Computed values

compound  space group  system  lab value  theory  remark  result
BaInTaO5  #15  neutral vacant Ba site (VBa), 32 atoms/cell  -  DD-RSH-CAM  doubtful  calculated largest gap near E_F 3.794 eV
LiBaBi  P63/mmc  -  -  TPSSh  -  calculated largest gap near E_F 0.924 eV; calculated gap between the highest occupied and lowest unoccupied levels 0.924 eV
ZrTi2GeO8  C222  neutral O vacancy (next to 2 Ti and 1 Zr), 72-atom cell  -  HSE06  -  calculated largest gap near E_F 3.224 eV; calculated gap between the highest occupied and lowest unoccupied levels 0.954 eV
In2Al4P5As  P3m1  -  -  r2SCAN  -  calculated largest gap near E_F 1.726 eV; calculated gap between the highest occupied and lowest unoccupied levels 1.726 eV
GaAlO3  #8  -  GaAlO3 (alloy, R-3c): band gap 6.45 eV (film, XPS energy-loss onset)  r2SCAN+D4  -  calculated largest gap near E_F 3.792 eV; calculated gap between the highest occupied and lowest unoccupied levels 3.792 eV
Engel's salt (KMgH9C2O10)  -  -  -  LDA  -  calculated largest gap near E_F 4.968 eV; calculated gap between the highest occupied and lowest unoccupied levels 4.968 eV
Ge3Si7  #119  C on the Ge site (CGe) (next to 4 Ge), 1 in every 9 substituted  Si0.7Ge0.3 (alloy, amorphous): optical gap 1.5 eV (film, hydrogenated (a-SiGe:H), Tauc plot)  HSEsol  -  calculated largest gap near E_F 1.019 eV; calculated gap between the highest occupied and lowest unoccupied levels 1.019 eV
stannite Cu2ZnSiTe4  I-42m  Mo substituting for Si, 1 in 5  undoped Cu2ZnSiTe4 (tetragonal, I-42m): band gap 1.47 eV  DD-RSH-CAM  -  calculated largest gap near E_F 1.337 eV; calculated gap between the highest occupied and lowest unoccupied levels 1.337 eV; net spin magnetization integrated over the cell 2 μB; maximum spin magnetic moment on a single atom 1.888 μB
YHBrI  P-6m2  La substituting for Y (site 2 of 2), 1 in 8  -  PBE0-1/3  -  calculated largest gap near E_F 5.253 eV; calculated gap between the highest occupied and lowest unoccupied levels 5.253 eV
Na2TiTeO6  #146  neutral vacant Te site (VTe), 40 atoms/cell  -  r2SCAN  -  calculated largest gap near E_F 1.370 eV; calculated gap between the highest occupied and lowest unoccupied levels 0.587 eV
wurtzite ZnTe  P63mc  Sc substituting for Zn, 1 in 18  ZnTe (P63mc): band gap 2.3 eV (nanostructure, micro-photoluminescence of single nanowires at room temperature)  r2SCAN  doubtful: the moment doesn't fit the electron count, so bands are partly filled on this k-mesh  calculated largest gap near E_F 1.811 eV; calculated gap between the highest occupied and lowest unoccupied levels 0.000 eV
SrSnP2O8  P-3  neutral Cu interstitial, 36-atom cell  undoped SrSnP2O8 (phase not stated): optical gap 3.76 eV (UV absorption edge, UV-Vis absorption)  N12  doubtful  calculated largest gap near E_F 1.916 eV
In2Sn3S7  #11  -  -  HSE06  -  calculated largest gap near E_F 1.077 eV; calculated gap between the highest occupied and lowest unoccupied levels 1.077 eV
delafossite CuInO2  #166  -  -  r2SCAN0  -  calculated largest gap near E_F 2.674 eV; calculated gap between the highest occupied and lowest unoccupied levels 2.674 eV
CdZnTe2  #160  Bi on the Cd site (BiCd), 1 in every 7 substituted  -  HSE06  -  calculated largest gap near E_F 1.569 eV; calculated gap between the highest occupied and lowest unoccupied levels 0.000 eV
MoO2Cl2  -  2D form  -  HSE06  -  calculated largest gap near E_F 3.652 eV; calculated gap between the highest occupied and lowest unoccupied levels 3.652 eV
LiNbO3-type ZnSnO3  R3c  Ca substituting for Sn, 1 in 8  undoped ZnSnO3 (R3c): band gap 3.4 eV  HSE06  -  calculated largest gap near E_F 2.293 eV; calculated gap between the highest occupied and lowest unoccupied levels 0.748 eV; net spin magnetization integrated over the cell 2 μB; maximum spin magnetic moment on a single atom 0.319 μB
MgCuInTe3  #8  Ga on the In site (GaIn), 1 in every 6 substituted  -  r2SCAN0  -  calculated largest gap near E_F 2.318 eV; calculated gap between the highest occupied and lowest unoccupied levels 2.318 eV
Na2H4AlO4Cl  P4/nmm  -  -  r2SCAN  -  calculated largest gap near E_F 5.361 eV; calculated gap between the highest occupied and lowest unoccupied levels 5.361 eV
In3Ga2P4As  #119  Te on the As site (TeAs), 1 in every 5 substituted  -  r2SCAN  -  calculated largest gap near E_F 0.991 eV; calculated gap between the highest occupied and lowest unoccupied levels 0.000 eV
BaZrO3  Imma  Sc substituting for Zr, 1 in 8  undoped BaZrO3 (Pm-3m): band gap 5.02 eV (powder, diffuse reflectance)  PBEsol  doubtful: the moment doesn't fit the electron count, so bands are partly filled on this k-mesh  calculated largest gap near E_F 3.297 eV; calculated gap between the highest occupied and lowest unoccupied levels 0.000 eV
MgGeP2O8  #12  -  -  HISS  -  calculated largest gap near E_F 6.655 eV; calculated gap between the highest occupied and lowest unoccupied levels 6.655 eV
InGa5AlP7  #44  neutral vacant Ga site (VGa) (site 1 of 5), 28 atoms/cell  -  PBEsol  -  calculated largest gap near E_F 1.157 eV; calculated gap between the highest occupied and lowest unoccupied levels 0.000 eV
YSc2In3N6  #99  -  -  HSE06  -  calculated largest gap near E_F 1.444 eV; calculated gap between the highest occupied and lowest unoccupied levels 1.444 eV